{"formula": "alpha-strontium metagermanate", "xc": "HSE06", "calculated energy gap [eV]": 5.32, "observed": "band gap = 5.2 eV (optical transmission)"}
{"formula": "TbCu₄Al₈", "sg": "I4/mmm, #139", "xc": "r2SCAN", "√⟨v_F²⟩ [10⁵ m/s]": 6.80}
{"formula": "AgCdAlTe3", "sg": "Cm", "xc": "DD-r2SCANH with spin-orbit coupling", "DD-r2SCANH minimum direct gap minus fundamental gap [eV]": 0.00}
{"formula": "Ni₄Sn₃Si", "sg": "P2₁/m, #11", "case": "(10-2)-oriented surface, no spin", "xc": "r2SCAN", "surface energy γ [J/m^2]": 1.17}
{"formula": "rubidium tantalate (RbTaO₃)", "sg": "R-3, #148", "case": "(0001)-oriented surface", "xc": "r2SCAN", "surface energy γ [J/m^2]": 0.23}
{"formula": "CuBe2GaTe4", "sg": "I-42m", "xc": "r2SCAN", "atomic volume [Å^3/atom]": 24.9}
{"formula": "Fe₅Al₃B₂", "sg": "P4/mbm, #127", "xc": "r2SCAN", "ρ [g/cc]": 5.92, "formation energy with respect to competing phases [meV/atom]": 111, "atomization energy per atom [eV/atom]": 4.81, "DOS at the Fermi level [per eV per atom]": 0.43}
{"formula": "Ag₄Hg₃Sn₂Se₉", "sg": "P1, #1", "xc": "r2SCAN", "ion-clamped dielectric constant (r²SCAN)": 9.53}
{"formula": "Bi₁₂Sc₁₁InO₄₈", "sg": "C2, #5", "xc": "HSEsol", "calculated energy gap [eV]": 2.79}
{"formula": "KCuHfS₃", "sg": "Cmcm, #63", "xc": "r2SCAN", "lowest antisite pair formation energy [eV]": 2.22}
{"formula": "MgCd₃Se₄", "sg": "P-43m, #215", "xc": "HSE06", "atomic volume [Å^3/atom]": 28.3}
{"formula": "tungstia (WO₃)", "sg": "P2₁/c, #14", "case": "(012)-oriented surface", "xc": "r2SCAN", "surface energy γ [J/m^2]": 0.54}
{"formula": "SrTa4O11", "sg": "P6322", "case": "(11-20) surface", "xc": "r2SCAN", "ionisation energy [eV]": 7.07}
{"formula": "Sr₄SeS₃", "sg": "C2/m, #12", "xc": "HSE06", "calculated energy gap [eV]": 3.27}
{"formula": "Zn₂BeO₃", "sg": "Imm2, #44", "xc": "HSE06", "calculated minimum direct band gap [eV]": 3.56}
{"formula": "CrB-type ScGa", "xc": "PBEsol, quasi-harmonic to first order", "direction-averaged linear CTE at 300 K from PBEsol [10⁻⁶/K]": 11.1, "mean linear CTE (300–1000 K, PBEsol) [10⁻⁶/K]": 11.6, "PBEsol Grüneisen parameter γ at 300 K": 1.28, "isochoric thermal pressure coefficient at 300 K calculated with the PBEsol functional [MPa/K]": 2.65}
{"formula": "alpha″-Fe₈N", "case": "neutral V_N, N-rich", "xc": "r2SCAN", "formation enthalpy [eV]": 0.99}
{"formula": "MnSbSe4", "sg": "P2/m", "xc": "r2SCAN+rVV10", "atomic volume [Å^3/atom]": 23.7}
{"formula": "Ca₆MoO₈", "sg": "Fm-3m, #225", "case": "(110)-oriented surface", "xc": "r2SCAN+U+rVV10", "surface energy γ [J/m^2]": 0.98}
{"formula": "MgHg₂CdSe₄", "sg": "I-42m, #121", "xc": "HSE06 with spin-orbit coupling where it matters, at 300 K", "m*_DOS,h (HSE06) [m0]": 0.81}
{"formula": "BaCd2O3", "sg": "Pmmn", "xc": "HSE06", "atomic volume [Å^3/atom]": 16.0}
{"formula": "CuPdO₂", "sg": "Pmmm, #47", "xc": "r2SCAN", "highest magnetic moment on any atom [μ_B]": 0.51, "saturation magnetization [T]": 0.00, "spin polarization ratio at the Fermi energy (absolute value) [%]": 0.00, "energy gain of the FM state over the most stable alternative spin configuration [meV per magnetic atom]": -32}
{"formula": "Mg₂Ni₃P", "sg": "R-3m, #166", "case": "(01-12)-oriented surface, slab: large", "xc": "r2SCAN", "E_ads(S) from r2SCAN [eV]": -2.93}
{"formula": "PbCo₁₅(CO₃)₁₆", "sg": "R-3, #148", "xc": "r2SCAN+U", "ΔH_f [eV/atom]": -1.51}